PBEsol run on YSn3 (Fm-3m) finished: lattice parameter a = 7.525 Å, mass per unit volume = 6.936 g/cm³, average nearest-neighbor distance ⟨dNN⟩ = 3.259 Å, distance from tin to the closest atom in its first coordination shell = 3.259 Å, distance from Sn to its farthest first-shell neighbor = 3.259 Å
r2SCAN run on hexagonal LaCl3 finished: lattice parameter a = 7.524 Å, c lattice constant = 4.373 Å, mass per unit volume = 3.799 g/cm³, average nearest-neighbor distance ⟨dNN⟩ = 2.953 Å, distance from chlorine to the closest atom in its first coordination shell = 2.953 Å, distance from Cl to its farthest first-shell neighbor = 2.968 Å; vs lab value: a = 7.48, c = 4.36 Å (hexagonal), density = 3.84 g/cm³ (298 K)
PBE+D3(BJ) run on W2Mo2S3Se5 (P3m1, #156), (0001) biaxial strain, ε = -2% finished: lattice parameter a = 3.166 Å, c lattice constant = 25.22 Å, mass per unit volume = 7.967 g/cm³, average nearest-neighbor distance ⟨dNN⟩ = 2.458 Å, distance from tungsten to the closest atom in its first coordination shell = 2.403 Å, distance from W to its farthest first-shell neighbor = 2.524 Å
r2SCAN run on Ga2AlN3 (Immm, #71), +0.5% uniaxial deformation along [001] finished: lattice parameter a = 2.947 Å, unit-cell parameter b = 4.153 Å, c lattice constant = 8.885 Å, mass per unit volume = 6.366 g/cm³, average nearest-neighbor distance ⟨dNN⟩ = 2.064 Å, distance from nitrogen to the closest atom in its first coordination shell = 2.051 Å
PBE run on GaPSe4 (I-4, #82), (001) biaxial strain, ε = -2.4% finished: lattice parameter a = 5.828 Å, c lattice constant = 9.611 Å, mass per unit volume = 4.238 g/cm³, average nearest-neighbor distance ⟨dNN⟩ = 2.277 Å, distance from selenium to the closest atom in its first coordination shell = 2.240 Å, distance from Se to its farthest first-shell neighbor = 2.461 Å
PBE+U run on Mn4CoVO8 (P-1, #2) finished: lattice parameter a = 5.428 Å, unit-cell parameter b = 6.247 Å, c lattice constant = 10.33 Å
PBEsol run on InGaAlP3 (P3m1, #156), (0001) biaxial strain, ε = +2% finished: lattice parameter a = 4.031 Å, c lattice constant = 9.623 Å, mass per unit volume = 3.733 g/cm³, average nearest-neighbor distance ⟨dNN⟩ = 2.398 Å, distance from aluminum to the closest atom in its first coordination shell = 2.354 Å, distance from Al to its farthest first-shell neighbor = 2.432 Å
PBE run on TiWN2 (R-3m) finished: lattice parameter a = 3.007 Å, c lattice constant = 15.20 Å, mass per unit volume = 10.88 g/cm³, average nearest-neighbor distance ⟨dNN⟩ = 2.132 Å, distance from nitrogen to the closest atom in its first coordination shell = 2.116 Å, distance from N to its farthest first-shell neighbor = 2.183 Å
PBEsol run on RbPb2AsBr2 (P-6m2, #187) finished: lattice parameter a = 4.284 Å, c lattice constant = 12.26 Å, mass per unit volume = 6.261 g/cm³, average nearest-neighbor distance ⟨dNN⟩ = 3.160 Å
PBE run on ZnSn2O5 (Cmcm) finished: lattice parameter a = 3.992 Å, unit-cell parameter b = 10.50 Å, c lattice constant = 10.42 Å, mass per unit volume = 5.818 g/cm³, average nearest-neighbor distance ⟨dNN⟩ = 2.036 Å
LDA run on Y2CdS4 (Fd-3m, #227), 1.5 GPa finished: lattice parameter a = 10.97 Å, mass per unit volume = 4.212 g/cm³, average nearest-neighbor distance ⟨dNN⟩ = 2.545 Å; vs lab value: Y2CdS4 (spinel, Fd-3m) at ambient pressure: a = 11.172 Å, density = 3.94 g/cm³ (X-ray density)
LDA run on Al2NAs (Pmn21, #31), +1% uniaxial deformation along [100] finished: lattice parameter a = 3.479 Å, unit-cell parameter b = 7.364 Å, c lattice constant = 4.700 Å, mass per unit volume = 3.941 g/cm³, average nearest-neighbor distance ⟨dNN⟩ = 2.022 Å, distance from aluminum to the closest atom in its first coordination shell = 1.901 Å
PBEsol run on RuNiSi2 (P21, #4) finished: lattice parameter a = 4.557 Å, unit-cell parameter b = 4.600 Å, c lattice constant = 4.558 Å, mass per unit volume = 7.505 g/cm³, average nearest-neighbor distance ⟨dNN⟩ = 2.366 Å, lattice angle β of the conventional cell = 90.01 °
PBE run on Bi8Se3S (P3m1, #156), +1.6% uniaxial deformation along [0001] finished: lattice parameter a = 4.210 Å, c lattice constant = 24.74 Å, mass per unit volume = 8.489 g/cm³, average nearest-neighbor distance ⟨dNN⟩ = 3.027 Å, distance from sulfur to the closest atom in its first coordination shell = 2.913 Å, distance from S to its farthest first-shell neighbor = 3.257 Å
PBE run on MgCdAl4O8 (F-43m, #216) finished: lattice parameter a = 8.333 Å, mass per unit volume = 4.277 g/cm³, average nearest-neighbor distance ⟨dNN⟩ = 1.960 Å, distance from cadmium to the closest atom in its first coordination shell = 2.095 Å, distance from Cd to its farthest first-shell neighbor = 2.095 Å
PBEsol run on TaCu (C2/m, #12) finished: lattice parameter a = 12.48 Å, unit-cell parameter b = 4.142 Å, c lattice constant = 6.661 Å, mass per unit volume = 13.56 g/cm³, average nearest-neighbor distance ⟨dNN⟩ = 2.497 Å, lattice angle β of the conventional cell = 119.6 °
PBE run on Fe2AlB2 MAB phase, (001) biaxial strain, ε = +0.8% finished: lattice parameter a = 2.938 Å, unit-cell parameter b = 11.11 Å, c lattice constant = 2.834 Å, mass per unit volume = 5.754 g/cm³, average nearest-neighbor distance ⟨dNN⟩ = 2.021 Å, distance from aluminum to the closest atom in its first coordination shell = 2.296 Å; vs lab value: Fe2AlB2 (Cmmm): a = 2.924, b = 11.033, c = 2.87 Å (polycrystal, on the paper's own axes)
PBE+D3(BJ) run on Bi2Sb2Se3Te3 (Cm, #8), 3 GPa finished: lattice parameter a = 19.09 Å, unit-cell parameter b = 4.136 Å, c lattice constant = 7.164 Å, mass per unit volume = 7.580 g/cm³, average nearest-neighbor distance ⟨dNN⟩ = 2.891 Å, distance from bismuth to the closest atom in its first coordination shell = 2.846 Å
PBE run on L12 TaCo3 (Pm-3m, #221) finished: lattice parameter a = 3.633 Å, mass per unit volume = 12.38 g/cm³, average nearest-neighbor distance ⟨dNN⟩ = 2.569 Å; vs lab value: a = 3.647 Å (α, Cu3Au type, metastable phase, X-ray diffraction), density = 12.25 g/cm³ (α, Cu3Au type, X-ray density, metastable phase, X-ray diffraction)
PBEsol run on MnS2 (Pa-3), -0.75% uniaxial strain along [111] finished: lattice parameter a = 5.431 Å, mass per unit volume = 4.936 g/cm³, average nearest-neighbor distance ⟨dNN⟩ = 2.251 Å, distance from manganese to the closest atom in its first coordination shell = 2.256 Å, distance from Mn to its farthest first-shell neighbor = 2.268 Å, average strain perpendicular to the loading direction = 0.217 %; vs lab value: unstrained MnS2 (pyrite type (C2), Pa-3): density = 3.465 g/cm³
r2SCAN run on ScIn2N3 (Cmc21, #36) finished: lattice parameter a = 10.63 Å, unit-cell parameter b = 6.130 Å, c lattice constant = 5.614 Å, mass per unit volume = 5.751 g/cm³, average nearest-neighbor distance ⟨dNN⟩ = 2.123 Å, distance from indium to the closest atom in its first coordination shell = 2.163 Å
PBEsol run on MgF2 (Pa-3, #205), 20 GPa finished: lattice parameter a = 4.725 Å, mass per unit volume = 3.923 g/cm³, average nearest-neighbor distance ⟨dNN⟩ = 1.931 Å, distance from magnesium to the closest atom in its first coordination shell = 1.931 Å, distance from Mg to its farthest first-shell neighbor = 1.931 Å, (V − V0)/V0 = -12.51 %; vs lab value: MgF2 (sellaite, P42/mnm) at ambient pressure: density = 3.18 g/cm³
PBEsol run on Mg2ZnO3 (P-3m1, #164), (0001) biaxial strain, ε = +3% finished: lattice parameter a = 3.086 Å, c lattice constant = 7.192 Å, mass per unit volume = 4.534 g/cm³, average nearest-neighbor distance ⟨dNN⟩ = 2.139 Å, distance from magnesium to the closest atom in its first coordination shell = 2.131 Å, distance from Mg to its farthest first-shell neighbor = 2.149 Å
PBEsol run on MnNiSe2 (P-3m1), at 2.5 GPa finished: lattice parameter a = 3.597 Å, c lattice constant = 5.479 Å, mass per unit volume = 7.346 g/cm³, average nearest-neighbor distance ⟨dNN⟩ = 2.469 Å, average of the 8 shortest interatomic distances from the Mn site = 2.581 Å
r2SCAN run on scheelite-type AgTcO4 (I41/a, #88), +1% uniaxial deformation along [001] finished: lattice parameter a = 5.270 Å, c lattice constant = 11.71 Å, mass per unit volume = 5.510 g/cm³, average nearest-neighbor distance ⟨dNN⟩ = 1.857 Å, distance from silver to the closest atom in its first coordination shell = 2.516 Å, distance from Ag to its farthest first-shell neighbor = 2.561 Å; vs lab value: unstrained AgTcO4 (scheelite, I41/a): a = 5.319, c = 11.875 Å (X-ray diffraction)
PBEsol run on Cu2InAlO4 (P-3m1, #164) finished: lattice parameter a = 3.069 Å, c lattice constant = 11.54 Å, mass per unit volume = 5.875 g/cm³, average nearest-neighbor distance ⟨dNN⟩ = 1.893 Å, distance from aluminum to the closest atom in its first coordination shell = 1.988 Å, distance from Al to its farthest first-shell neighbor = 1.988 Å
PBEsol run on TiSi2O6 (C222), +1% uniaxial strain along [100] finished: lattice parameter a = 5.205 Å, unit-cell parameter b = 9.413 Å, c lattice constant = 5.791 Å, mass per unit volume = 2.341 g/cm³, average nearest-neighbor distance ⟨dNN⟩ = 1.644 Å, distance from silicon to the closest atom in its first coordination shell = 1.621 Å
PBEsol run on NaHgH3 (Pm-3m, #221) finished: lattice parameter a = 3.938 Å, mass per unit volume = 6.162 g/cm³, average nearest-neighbor distance ⟨dNN⟩ = 2.132 Å
PBE run on ZrTi3O8 (C222, #21), -2.4% uniaxial deformation along [001] finished: lattice parameter a = 5.503 Å, unit-cell parameter b = 10.11 Å, c lattice constant = 5.325 Å, mass per unit volume = 4.067 g/cm³, average nearest-neighbor distance ⟨dNN⟩ = 1.948 Å, distance from titanium to the closest atom in its first coordination shell = 1.921 Å
r2SCAN run on Hf2Zr2C3N (R-3m) finished: lattice parameter a = 3.287 Å, c lattice constant = 32.20 Å, mass per unit volume = 9.744 g/cm³, average nearest-neighbor distance ⟨dNN⟩ = 2.289 Å, distance from nitrogen to the closest atom in its first coordination shell = 2.338 Å, distance from N to its farthest first-shell neighbor = 2.338 Å
PBE run on La2TiFeO6 (P4/mmm, #123) finished: lattice parameter a = 3.905 Å, c lattice constant = 7.951 Å, mass per unit volume = 6.541 g/cm³, average nearest-neighbor distance ⟨dNN⟩ = 2.096 Å
PBE run on MgZnO2 (R-3m, #166), (0001) biaxial strain, ε = -0.8% finished: lattice parameter a = 3.017 Å, c lattice constant = 14.88 Å, mass per unit volume = 5.167 g/cm³, average nearest-neighbor distance ⟨dNN⟩ = 2.126 Å, distance from oxygen to the closest atom in its first coordination shell = 2.113 Å, distance from O to its farthest first-shell neighbor = 2.164 Å